First-principles data

Formula & Space group & System & Functional & Remark & Result & experiment \\
\hline
CaCd4La & F-43m & in the BaCd4La lattice & AM05 & - & electronic DOS in a window of about ±0.2 eV centered on the Fermi energy 0.538 states/eV per atom & - \\
AuPd3Sn2 & P-3m1 & -2% axial strain in the [1-100] direction & PBE & - & electronic DOS in a window of about ±0.2 eV centered on the Fermi energy 0.337 states/eV per atom & - \\
GaN3Sc2 & P4/mmm & - & LDA & doubtful: the gap is so narrow that the bands may be crossed or inverted & computed energy gap 0.09 eV & - \\
WOSe & P-6m2 & -1.5% uniaxial strain along [0001] & rev-vdW-DF2 & - & computed energy gap 0.00 eV & - \\
Mo2Nb3W2 & Fmm2 & - & r2SCAN & - & computed energy gap 0.00 eV & - \\
Mn3O8Ti2 & Cmce & - & PBE+U & - & maximum atom-resolved spin moment 4.580 Bohr magnetons & - \\
FeSb2 & I4/mcm & -1% axial strain in the [001] direction & PBEsol & - & mean atomic volume 18.5 A^3/atom & unstrained FeSb2 (Pnnm): volume 20.32 Å³/atom (diffraction) \\
Mo4S7Se & P3m1 & under 3 GPa & PBE+D3(BJ) & - & hole conductivity effective mass (directional harmonic mean) 0.777 m0 & - \\